Simulation summary

Q: What does PET-MAD-S 1.6 (machine-learned potential) give for InGaNAs (P3m1)?
A: The formation energy is -0.22 eV per atom.

Task: estimate the GGA-PBEsol result for the (10-11) facet of Cu2HfP2 (P-3m1) (8.6 Å film).
Answer: surface energy 1.84 J/m²

Q: What does GGA-PBEsol give for the (11-20) surface of YAlO3 (R-3c) (10.5 Å film)?
A: The ionization potential is 6.59 eV.

Task: estimate the optB86b-vdW result for the S(As) defect in ScAlAs2 (R-3m) (25% S).
Answer: density of states within about 0.4 eV of the Fermi level 0.378 states/eV per atom

Task: estimate the GGA-PBE result for the N(O) defect in BaSrNb2O6 (I4/mmm) (1 in 18).
Answer: substitution energy 2.37 eV

Task: estimate the r²SCAN result for BaCdSbF (P4/nmm).
Answer: lattice constant a 4.618 Å, lattice constant c 9.776 Å, density 6.219 g/cm³, mean distance to the nearest neighbour 2.811 Å and shortest distance between two atoms 2.681 Å
Experimentally, BaCdSbF (P4/nmm) has a = 4.579, c = 9.74 Å (200 K, diffraction).

Q: What does GGA-PBEsol give for a neutral Si vacancy (site 2 of 2) in Si2GeN4 (P21/m) (42-atom cell, from the pure elements)?
A: The formation energy is 11.95 eV.

Task: estimate the rigid-ion Morse (force field) result for cubic BaTiO3 (Pm-3m).
Answer: bulk modulus 163 GPa
As measured, it has a bulk modulus of 200 GPa (cubic perovskite).